Simulation summary

## ScAl3N4 in P3m1
MS2 results
calculated band gap E_g: 3.17 eV

## α-GeTe in R3m, +0.75% biaxial strain in the (0001) plane
PET-OMat-S (machine-learned potential) results
atomic volume: 28.5 Å³ per atom
measured: unstrained GeTe (Fm-3m): volume 26.81 Å³/atom (diffraction)

## GeCoSi in F-43m, No. 216
PET-OMat-S (machine-learned potential) results
atomic volume: 14.0 Å³ per atom

## NaNGeO in R3m
GGA-PBEsol results
hole effective mass (harmonic mean over directions): 1.312 mₑ

## rock-salt PbSe in Fm-3m
GLLB-SC results
calculated band gap E_g: 0.82 eV
measured: band gap 0.27 eV (cubic, 300 K)

## fluorite-type Ga2Au, at a pressure of 5 GPa
GGA-PBEsol results
length of lattice vector a: 5.985 Å
ρ: 10.43 g/cm³
⟨d_NN⟩: 2.591 Å
shortest Au–neighbor distance in the first coordination shell: 2.591 Å
maximum first-shell bond length around gold: 2.591 Å
relative volume change: -4.890 %
measured: Ga2Au (fluorite, Fm-3m) at ambient pressure: a = 6.063 Å

## NiRu in R-3m, No. 166
optB86b-vdW results
density of states N(E) averaged over approximately E_F ± 0.2 eV: 1.321 states/eV per atom
mean carrier speed at the Fermi energy: 3.712 10⁵ m/s

## beta′-AgMg, (110)-plane biaxial strain: +2.4%
r²SCAN results
density of states N(E) averaged over approximately E_F ± 0.2 eV: 0.272 states/eV per atom
mean carrier speed at the Fermi energy: 13.23 10⁵ m/s
intraband plasma frequency ω_p (isotropic average): 8.531 eV
mean ρ_0 × λ over crystal directions: 9.388 10⁻¹⁶ Ω m²
mean in-plane stress σ_∥ (positive = tensile): 2.933 GPa

## Cs2TiCl6 in Fm-3m, +1.6% biaxial strain in the (001) plane
GGA-PBEsol results
lowest zone-centre optic mode frequency (negative when imaginary): 44.22 cm^-1

## AgNaCl2 in P4/mmm, No. 123
DFT-LDA results
θ_D from the mean sound velocity: 232.4 K

## AlMoWCu in F-43m, No. 216
GGA-PBEsol results
density of states N(E) averaged over approximately E_F ± 0.2 eV: 0.556 states/eV per atom
mean carrier speed at the Fermi energy: 5.137 10⁵ m/s
modulus of rigidity (Hill average): 45.07 GPa
modulus of elasticity (Hill average): 126.1 GPa
C11: 224.3 GPa
C12: 201.1 GPa

## Cr3V in Fm-3m, No. 225
DFT-LDA results
density of states N(E) averaged over approximately E_F ± 0.4 eV: 0.575 states/eV per atom

## MgZnO2 in P3m1, -1% biaxial strain in the (0001) plane
GGA-PBEsol results
calculated minimum direct energy gap: 1.731 eV
measured: MgZnO2 (alloy, P63mc): band gap 4.5 eV (film)

## KI in Fm-3m, No. 225
GGA-PBE results
calculated minimum direct energy gap: 3.980 eV
measured: optical gap 5.8 eV (lowest absorption peak)

## CaPb2Bi2 in P-3m1
DFT-LDA results
atomic volume: 33.9 Å³ per atom

## half-Heusler SnNiHf in F-43m, No. 216, (001)-plane biaxial strain: +2.4%
PET-OMAD-S (machine-learned potential) results
atomic volume: 19.0 Å³ per atom
measured: unstrained SnNiHf (F-43m): volume 18.76 Å³/atom (diffraction)

## MoHfC in P3m1, No. 156
r²SCAN results
bulk modulus: 222 GPa

## ScCo2Si2 in I4/mmm
GGA-PBEsol results
bulk modulus: 172 GPa

## γ-AlTi
GGA-PBEsol results
remark: doubtful: the cell and its end members may not have kept one structure
mixing energy relative to Al and Ti in the Fm-3m structure: -439.7 meV/atom

## ZnMgSe2 in P3m1, No. 156, -1.5% (0001) biaxial strain, out-of-plane dimension fixed
revTPSS results
hole effective mass (harmonic mean over directions): 0.375 mₑ
strain energy E_s: 6.537 meV/atom
mean in-plane stress σ_∥ (positive = tensile): -1.972 GPa

## SnHf3O8 in Immm, No. 71
r2SCAN+rVV10 results
average electron effective mass: 0.53 mₑ

## AlAu2Hf in Fm-3m, No. 225
GGA-PBEsol results
remark: doubtful
mean carrier speed at the Fermi energy: 7.933 10⁵ m/s

## Ruddlesden-Popper Ba2SnO4 in I4/mmm, at 3 GPa
PBE0@PBE results
calculated band gap E_g: 5.33 eV

## 3C-SiC in F-43m, No. 216, -3.6% (001) biaxial strain, out-of-plane dimension fixed
DFT-LDA results
calculated band gap E_g: 1.04 eV
measured: unstrained SiC (beta, F-43m): band gap 2.4 eV

## rock-salt BaS
PET-OMAD-S (machine-learned potential) results
polycrystalline Poisson's ratio ν (Hill average): 0.274
speed of sound (longitudinal, polycrystalline): 4.170 km s⁻¹
transverse wave speed c_T in a polycrystalline solid: 2.327 km s⁻¹
θ_D from the mean sound velocity: 243.1 K

## TlBiTe2 in R-3m
DFT-LDA results
formation energy per atom: -0.25 eV/atom

## GeSi3 in P-4m2, No. 115, -2.4% (001) biaxial strain, out-of-plane dimension fixed
GGA-PBEsol results
remark: doubtful: the gap is so narrow that the bands may be crossed or inverted
calculated minimum direct energy gap: 0.493 eV

## BN in F-43m, +2% biaxial strain in the (001) plane
BLYP results
hole effective mass (harmonic mean over directions): 0.533 mₑ
strain energy E_s: 11.98 meV/atom
mean in-plane stress σ_∥ (positive = tensile): 16.06 GPa

## GaSrGeH in P3m1, No. 156
GGA-PBEsol results
atomic volume: 18.5 Å³ per atom

## Cr3Si-type Mo3Si
GGA-PBEsol results
length of lattice vector a: 4.863 Å
ρ: 9.121 g/cm³
⟨d_NN⟩: 2.503 Å
measured: a = 4.888 Å (A15), density 8.97 g/cm³ (A15, X-ray)

## ZnO, at a pressure of 4 GPa
GGA-PBEsol results
lowest zone-centre optic mode frequency (negative when imaginary): 89.28 cm^-1
average κ_L at 300 K: 45.57 W/m·K
in-plane (⊥ c) lattice thermal conductivity at 300 K: 42.33 W/m·K
lattice thermal conductivity in the c direction at 300 K: 52.03 W/m·K
direction-averaged lattice contribution to the thermal conductivity at 300 K with every element isotopically pure: 51.27 W/m·K
measured: ZnO (P63mc) at ambient pressure: thermal conductivity 54 W/(m K) (single crystal, along c, 300 K); ZnO (wurtzite, P63mc) at ambient pressure: thermal conductivity 60 W/(m K) (300 K), thermal conductivity 60 W/(m K) (in the basal plane)

## Ge
GGA-PBEsol results
remark: without LO-TO splitting
highest Γ-point phonon frequency: 285 cm^-1
measured: highest zone-centre phonon 301 cm⁻¹ (diamond type, Raman scattering)